Computed values

Zn3Ga2Se6 in R3, rhombohedral, neutral vacant gallium site (site 2 of 2), relative to the pure elements, supercell of 44 atoms by DFT-r2SCAN -> formation energy 4.63 eV
Mg5Cd3S8 in P-4, tetragonal, neutral magnesium self-interstitial, supercell size: 32 atoms by DFT-r2SCAN -> theoretical largest Eg near the Fermi energy 1.867 eV, theoretical energy gap between occupied and unoccupied states 0.525 eV
Ca3PdCu in P2_1/m, monoclinic by GAM (remark: doubtful: it includes the strain energy of another functional's geometry) -> formation enthalpy -0.13 eV/atom
Cd4HgO5 in C2/m, monoclinic, (100) facet, film thickness 9.6 Å by DFT-HSE06 (remark: doubtful) -> theoretical E_gap 0.40 eV
Fe3Al2Si3 in P-1, Sn substituting for Si (11-fold site), 8.33% Sn by DD-r2SCANH -> theoretical largest Eg near the Fermi energy 0.575 eV, theoretical energy gap between occupied and unoccupied states 0.575 eV [experiment: undoped Fe3Al2Si3 (P-1): band gap 0.18 eV (polycrystal, Arrhenius plot of resistivity)]
Si2Te3 in P-31m, trigonal, nanosheet, number of layers: 3 by DFT (LDA) -> electronic density of states near the Fermi level (within about 0.2 eV) 0.351 states/eV per atom
GaB4P5 in R3m, rhombohedral, neutral interstitial hydrogen, relative to the pure elements, supercell of 30 atoms by DFT-r2SCAN -> formation energy 1.93 eV
6H-ZnS in P63mc, Se substituting for S (site 1 of 3), 1 in 24 by DFT-r2SCAN -> a-axis length 3.818 Å, c lattice constant 18.73 Å, ⟨dNN⟩ (dopant site, 4-fold coordination) 2.418 Å, change in cell volume per atom 0.641 %
Au2In in Cmc2_1, orthorhombic, (100) facet, film thickness 4.4 Å by DFT-r2SCAN (remark: doubtful: the cells may differ in a second way, such as a distortion that only some of them made, so their differences needn't come from the stated change) -> electronic density of states near the Fermi level (within about 0.2 eV) 0.311 states/eV per atom
In3PAs2 in Pm, S substituting for P (site 1 of 2), 1 in 4 by DFT (LDA) (remark: doubtful: it includes the strain energy of another functional's geometry) -> substitution energy E_sub -0.33 eV
wurtzite CdTe in P63mc, Ga substituting for Cd, 1 in 18 by DFT-r2SCAN -> a-axis length 4.632 Å, c lattice constant 7.595 Å, ⟨dNN⟩ (dopant site, 4-fold coordination) 2.798 Å, change in cell volume per atom 0.019 %
Rb2Au2SeTe in Amm2, orthorhombic, (010) facet, film thickness 14.0 Å by DFT-PBEsol (remark: doubtful: the cells may differ in a second way, such as a distortion that only some of them made, so their differences needn't come from the stated change) -> surface formation energy 0.13 J m⁻²
HfZrPtSe6 in Cm, monoclinic, nanosheet, 1L by DFT-HSE06 -> theoretical E_gap 1.31 eV
RuGeSi in P4/nmm, tetragonal, (001) facet, film thickness 16.1 Å by mBEEF -> workfunction 5.01 eV
Sc2ZnAl3 in P6_3/mmc, hexagonal, tin dopant on a zinc site, 1 of 6 replaced by r2SCAN+D3(BJ) -> substitution energy E_sub 0.33 eV
NbMnRuIr in F-43m, cubic by DFT-HSE06 (remark: doubtful: it includes the strain energy of another functional's geometry) -> formation enthalpy -0.59 eV/atom
BaY2O2 in I4/mmm, (101) surface, 7.7 Å film by DFT-r2SCAN -> ⟨dNN⟩ 2.512 Å, film thickness t from the outermost nuclear positions 5.988 Å, shortest interatomic distance 2.160 Å
TaNb4Mo5 in P4/mmm, tetragonal by r2SCAN+SOC -> electronic density of states near the Fermi level (within about 0.4 eV) 0.703 states/eV per atom
HfTiSi in P-62m, hexagonal, (10-10) facet, film thickness 18.0 Å by r2SCAN+SOC -> electronic density of states near the Fermi level (within about 0.2 eV) 0.713 states/eV per atom
CaF2-type CoSi2, iridium dopant on a cobalt site, 1 of 8 replaced by DFT-r2SCAN -> electronic density of states near the Fermi level (within about 0.4 eV) 0.333 states/eV per atom
Hg3ZnTe4 in I-42m, tetragonal, (100) facet, film thickness 12.8 Å by r2SCAN+D3(BJ)-ATM -> theoretical minimum vertical band gap 1.240 eV
Rb3HCl2 in P-3m1, trigonal, (11-20) facet, film thickness 9.0 Å by DFT-r2SCAN -> ionization potential (IP) 3.92 eV
NbS3-I, molybdenum dopant on a niobium site (site 1 of 2), 1 of 8 replaced by vdW-DF-cx (remark: doubtful: it includes the strain energy of another functional's geometry) -> substitution energy E_sub 1.64 eV
BaLaPd2P2 in P-3m1, trigonal, (11-20) facet, film thickness 10.5 Å by DFT-HSE06 (remark: doubtful: it includes the strain energy of another functional's geometry) -> surface formation energy 1.10 J m⁻²
ScCuGe in P-62m, hexagonal, (10-10) facet, film thickness 11.1 Å by vdW-DF -> electronic density of states near the Fermi level (within about 0.2 eV) 0.296 states/eV per atom
B2PAs in I-42d, tetragonal, (110) facet, film thickness 9.8 Å by PBEsol+D3(BJ) -> electron affinity χ 4.80 eV
Sc6FeZn5 in Immm, orthorhombic by DFT-PBEsol -> formation enthalpy -0.35 eV/atom
InAl3P2As2 in R3m, (11-20) surface, 4.0 Å film by rev-vdW-DF2 -> ionization potential (IP) 5.75 eV
WMo2ReS8 in Cm by optB88-vdW (remark: doubtful: it includes the strain energy of another functional's geometry) -> formation enthalpy -0.90 eV/atom
Sc4Ag2InAl in R-3m, rhombohedral, (10-10) facet, film thickness 7.0 Å by PET-OMat-S (machine-learned potential) -> surface formation energy 1.23 J m⁻²
Sr2PdCuAs2 in P-6m2, (11-20) surface, 4.2 Å film by DFT-HSE06 -> workfunction 3.71 eV
GeI2 in R-3m, rhombohedral, nanosheet, number of layers: 3 by DFT-HSE06 -> theoretical minimum vertical band gap 2.764 eV, hole effective mass (harmonic mean over directions) 1.244 m_e [experiment: bulk GeI2 (P-3m1): band gap 2.59 eV (optical measurement)]